Sc2SnC (scandium tin carbide) (#194), (0001) facet by learned potential, on a structure that it relaxed and DFT didn't -> machine-learning force field (MLFF) adsorption energy ΔE_ads of N at a geometry relaxed only with the MLFF -2.16 eV
L12 Pt3Pb (#221) by r²SCAN -> formation enthalpy -0.12 eV/atom
sodium yttrium chloride (#70), element: Na, temperature: 600, vacancies: 2 by PET-MAD, by classical dynamics -> log₁₀ of the sodium self-diffusion coefficient (or its upper limit) from molecular dynamics with a universal machine-learning potential at 600 K with 2% of Na sites vacant -5.23 cm²/s, log σ_ion (or upper bound) for Na from uMLIP MD at T = 600 K and 2% Na-site vacancy concentration -0.39 S/cm, Arrhenius barrier E_act for Na diffusion at a vacancy fraction of 2% on Na sites, by MD with a universal ML force field 0.34 eV
AlOBr (Pmmn) by G0W0 from r2SCAN -> lowest direct r2SCAN+G0W0 bandgap 7.36 eV, direct QP gap minus fundamental QP gap (G_0W_0 from r2SCAN) 0.33 eV
NiAs-type TiSe (P63/mmc) by GGA-PBE -> formation enthalpy -1.09 eV/atom [expt.: TiSe (phase not stated): formation enthalpy -222 kJ/mol, or -1.15 eV/atom (298.15 K, provisional value, uncertainty 42 kJ/mol, phase homogeneity range uncertain, calorimetry)]
monoclinic Cu2SiS3 by HSE -> calculated electronic band gap 2.46 eV [expt.: band gap 2.56 eV (powder)]
CdUO4 (R-3m) by r²SCAN -> total magnetic moment per atom 0.00 μB per atom
Tm2Cu2In intermetallic (#127) by r²SCAN (remark: 4f moments left out) -> total magnetic moment per atom 0.00 μB per atom